* cubic TiCo2Mn [No. 225]: PBE average volume per atom 12 Å3/atom
* trigonal LuF3 [No. 164]: PET-MAD-S 1.6 (machine-learned potential) average volume per atom 14 Å3/atom
* rhombohedral LuAlO3 [No. 167]: PBE average volume per atom 10 Å3/atom
* orthorhombic AgCuCd [No. 74], -1.5% strain applied along the [001] axis: PET-OMat-S (machine-learned potential) average volume per atom 17 Å3/atom
* B2 LiMg [Pm-3m]: r2SCAN average volume per atom 20 Å3/atom
* Cu2NiSn [Pmmn]: PBE average volume per atom 14 Å3/atom; vs observed: Cu2NiSn (Fm-3m): volume = 13.26 Å³/atom (diffraction)
* tetragonal PbSn [No. 123]: PET-OMAD-S (machine-learned potential) average volume per atom 30 Å3/atom
* rhombohedral Ag2BiNbO6 [No. 148]: PET-OMat-S (machine-learned potential) average volume per atom 13 Å3/atom
* Zn2SSe [R3m]: PBEsol average volume per atom 21 Å3/atom
* hexagonal Ru2Ni2GeSi [No. 187]: PBE average volume per atom 13 Å3/atom
* Pt4Ni2CuAgAl8 [Imm2], +1% biaxial strain in the (001) plane: PET-OMat-S (machine-learned potential) average volume per atom 14 Å3/atom
* ZrSi2O6 [C222], -3% biaxial strain in the (100) plane: rigid-ion Morse (force field) average volume per atom 17 Å3/atom
* alpha-Sn: PBE average volume per atom 37 Å3/atom; vs observed: volume = 34.19 Å³/atom (diffraction)
* orthorhombic Ni8As6BiSb [No. 42], +1.5% strain applied along the [001] axis: PBE average volume per atom 16 Å3/atom
* CuAu-ordered GaAlN2 [P-4m2]: r2SCAN average volume per atom 11 Å3/atom
* hexagonal VSi2, -4.5% strain applied along the [11-20] axis: PET-OMat-S (machine-learned potential) average volume per atom 12 Å3/atom; vs observed: unstrained VSi2 (P6422): volume = 12.82 Å³/atom (diffraction)
* rock-salt AlAs [Fm-3m]: PBE+D3(BJ) average volume per atom 18 Å3/atom; vs observed: AlAs (F-43m): volume = 22.67 Å³/atom (diffraction)
* monoclinic ZrTiN2 [No. 10], -1.2% strain applied along the [001] axis: r2SCAN average volume per atom 11 Å3/atom
* Sr3CoO4F [I4/mcm]: PBE+U average volume per atom 15 Å3/atom
* In3GaN4 [P-43m], +1.5% biaxial strain in the (001) plane: LAK average volume per atom 15 Å3/atom
* rhombohedral InGa4As5 [No. 160], +0.8% strain applied along the [1-100] axis: PET-OMat-S (machine-learned potential) average volume per atom 25 Å3/atom
* tetragonal Na3NbO8 [No. 121], (001) in-plane biaxial strain of +1%: PET-OMAD-S (machine-learned potential) average volume per atom 12 Å3/atom
* ZnTe [F-43m], at 2 GPa: r2SCAN average volume per atom 27 Å3/atom; vs observed: ZnTe (F-43m) at ambient pressure: volume = 28.22 Å³/atom (diffraction)
* monoclinic RuPdNi2Si4 [No. 6], +1.5% strain applied along the [010] axis: PET-OMAD-S (machine-learned potential) average volume per atom 13 Å3/atom